Calculated properties

* C13H13N5O6 (P-1, No. 2): r2SCAN+rVV10 mean electron mass 10.00 electron masses
* K3TlPu2S6 (C2/m, No. 12): r2SCAN+rVV10 field gradient Vzz (Tl) 7.01 ×10²¹ V/m², field gradient's asymmetry (Tl) 0.51
* MgIrF6 (R-3, No. 148): r2SCAN shifted to the HSE06 gap theoretical onset above band gap 0.08 eV, onset of direct absorption at 10 per μm 2.21 eV, direct absorption at 589 nm 0.00 per μm, efficiency of an ideal solar cell 0.5 μm thick by direct absorption 6.3 %
* Sc3Ni4B4C3 (I4/mmm): r²SCAN electrons per atom (filled shells, Sc 3d) 1.7, band centre from the Fermi level (filled shells, Sc 3d) -3.17 eV, electrons per atom (filled shells, Ni 3d) 8.8, band centre from the Fermi level (filled shells, Ni 3d) -2.75 eV, electrons per atom (filled shells, B 2p) 2.7, band centre from the Fermi level (filled shells, B 2p) -5.12 eV
* NiReF6 (R-3): r2SCAN+U elastic constant (C11) 64.1 GPa, elastic constant (C12) 2.3 GPa, elastic constant (C13) 34.1 GPa, elastic constant (C33) 89.2 GPa, elastic constant (C44) 48.4 GPa, elastic constant (C14) -22.4 GPa
* BaCa2ZnF8 (P-1, No. 2): HSE theoretical band gap 7.5 eV
* Sr2PdF6 (Cmce): r²SCAN electrons per atom (filled shells, Pd 4d) 8.4, band centre from the valence band top (filled shells, Pd 4d) -1.21 eV, electrons per atom (filled shells, F 2p) 5.7, band centre from the valence band top (filled shells, F 2p) -3.94 eV
* YbCoB5O10 (P21/c, No. 14): r2SCAN+U volume 9 Å³ per atom [expt.: volume 8.96 Å³/atom (diffraction)]
* Ba2ZnIn3Al4 (P-4m2): r²SCAN permittivity at 633 nm (ε1) 2.6, permittivity at 633 nm (ε2) 30
* Au7InAl2 (I4/mmm, No. 139): r²SCAN states at the Fermi level 0.25 per eV per atom
* C13H14O3S (P-1): r2SCAN+rVV10 field gradient Vzz (S) -27.0 ×10²¹ V/m², field gradient's asymmetry (S) 0.62, quadrupole coupling size (S) 45.3 MHz, highest NQR line (S) 24.1 MHz
* AgGaAl14 (Amm2): r²SCAN unscreened plasma energy of free electrons 8.02 eV, least unscreened plasma energy over polarisations 7.79 eV, lowest plasmon 15.54 eV, plasmonic quality −ε1/ε2 at 633 nm 2.2, sunlight absorbed by an opaque piece 10 %, daylight through a 10 nm film 8 %